| Compound | Space group | Case | Method | Remark | Result | observed |
|---|---|---|---|---|---|---|
| barium digermanide (BaGe₂) | P6/mmm, #191 | - | LDA | - | D(E) averaged from about 0.2 eV below to about 0.2 eV above E_F 0.430 states/eV per atom; shear modulus (VRH average) 16.28 GPa; VRH-averaged elastic modulus E 43.81 GPa; elastic modulus C11 67.50 GPa; elastic modulus C12 57.17 GPa; elastic modulus C13 27.06 GPa | - |
| Ba₂Au₃Sn₄As | P4̄m2, #115 | - | PBEsol | - | bulk modulus B 66 GPa | - |
| MgAu₂Ga | Fm3̄m, #225 | - | PBEsol | - | ΔH_f -0.42 eV atom⁻¹ | - |
| PdNi₅ | P6̄2m, #189 | - | LDA | - | total magnetic moment per atom 0.59 μ_B/atom | - |
| SrCd2H6 | C2/m | - | LC-ωPBE | - | theoretical energy gap 7.24 eV | - |
| rhombohedral bismuth ferrite | R3c, #161 | +1% biaxial strain in the (11-20) plane | r²SCAN | doubtful | directional harmonic mean hole mass ⟨1/m_h*⟩⁻¹ 1.664 m_0 | - |
| Zr2FeGaC | P4/mmm | - | HSE06 | not the ground state | mean atomic volume 16.0 Å³/atom | - |
| TaNiGa₂ | P4/mmm, #123 | - | PBEsol | - | bulk modulus B 177 GPa | - |
| tetrafluoroethylene (C₂F₄) | P2₁/c, #14 | at 2 GPa | rev-vdW-DF2 | doubtful | directional harmonic mean hole mass ⟨1/m_h*⟩⁻¹ 3.931 m_0 | - |
| NiCuAl₂ | Cmme, #67 | - | HSE06 | - | D(E) averaged from about 0.2 eV below to about 0.2 eV above E_F 0.231 states/eV per atom | - |
| V2Bi5O12 | C2/m | no spin | PBEsol | - | theoretical energy gap 0.00 eV | - |
| Zn₄P₆N₁₂S | I4̄3m, #217 | -1.5% uniaxial strain along [111] | r²SCAN | doubtful | directional harmonic mean hole mass ⟨1/m_h*⟩⁻¹ 1.963 m_0 | - |
| KCdCO₃F | P6̄m2, #187 | - | PBEsol | - | mean atomic volume 14.0 Å³/atom | volume = 14.44 Å³/atom (293 K, diffraction) |
| Ca₂CoO₃ | Immm, #71 | - | PET-OMat-S (machine-learned potential) | - | lowest optical phonon frequency at Γ (imaginary shown as negative) 151.2 cm⁻¹ | - |
| NaCaSb | F4̄3m, #216 | - | r²SCAN | - | optical absorption threshold at 10 per micron 2.411 eV; reflectivity R(λ = 589 nm) 27.02 %; refractive index n (λ = 589 nm) 3.165; extinction coefficient at 589 nm 0.020; refractive index n (λ = 193 nm) 1.119; extinction coefficient at 193 nm 1.408 | - |
| K₂AlGaSe₄ | P1, #1 | - | r²SCAN | - | directional harmonic mean hole mass ⟨1/m_h*⟩⁻¹ 1.232 m_0; total energy minus that of the C2 configuration in which 100% of pairs are unlike -0.710 meV/atom | - |